Formula, Space group, Case, Method, Remark, ω_max(Γ) [cm⁻¹], experiment
rocksalt InN, -, uniaxial strain ε = +1% along [111], PET-OMAD-S (machine-learned potential), without LO-TO splitting, 287, "InN (F-43m): highest zone-centre phonon 457 cm⁻¹ (film, Raman scattering)"
InGa2BAs4, No. 160, (0001) in-plane biaxial strain of -0.8%, GGA-PBEsol, without LO-TO splitting, 614, -
rhombohedral perovskite LaCuO3, -, uniaxial strain ε = +1.2% along [11-20], MACE-MPA-0 (machine-learned potential), without LO-TO splitting, 498, -
K2CaSnS4, No. 10, -, BEEF-vdW, without LO-TO splitting, 272, -
RuRh2Zn, No. 65, -, GGA-PBEsol, without LO-TO splitting, 248, -
Ba4SbTe2Br, No. 139, -, SevenNet-l3i5 (machine-learned potential), without LO-TO splitting, 102, -
Cd2HgZnTe4, No. 38, -, PET-OMAD-S (machine-learned potential), without LO-TO splitting, 165, -
Ta2O5, Cmmm, at 9 GPa, optPBE-vdW, without LO-TO splitting, 899, -
AuF2, No. 64, "ε = +2% along [001], all other strain components zero", HSE06+D3(BJ), without LO-TO splitting, 510, -
A15 Nb3Sn, Pm-3n, -, PET-OMat-S (machine-learned potential), without LO-TO splitting, 190, -
ZrIrCu, No. 63, -, SevenNet-0 (machine-learned potential), without LO-TO splitting, 193, -
Ir2PdAl3, No. 123, -, GGA-PBEsol, without LO-TO splitting, 416, -